Computed values

Calculations on NbRh7 [Fm-3m] with hybrid DFT (HSE06) yield a heat of formation of -0.31 eV per atom.
Calculations on Ca2MgSe3 [P-3m1] with DFT (PBEsol) yield a heat of formation of -1.77 eV per atom.
Calculations on L12 Cu3Pt with RPA@r2SCAN yield a heat of formation of -0.17 eV per atom. Experiment gives Cu3Pt (Pm-3m) a formation enthalpy of -43.19 kJ/mol, or -0.1119 eV/atom (powder, direct synthesis calorimetry).
Calculations on ordered HgSe0.6Te0.4 [Imm2] with WC (remark: doubtful: it includes the strain energy of another functional's geometry) yield a heat of formation of -0.19 eV per atom.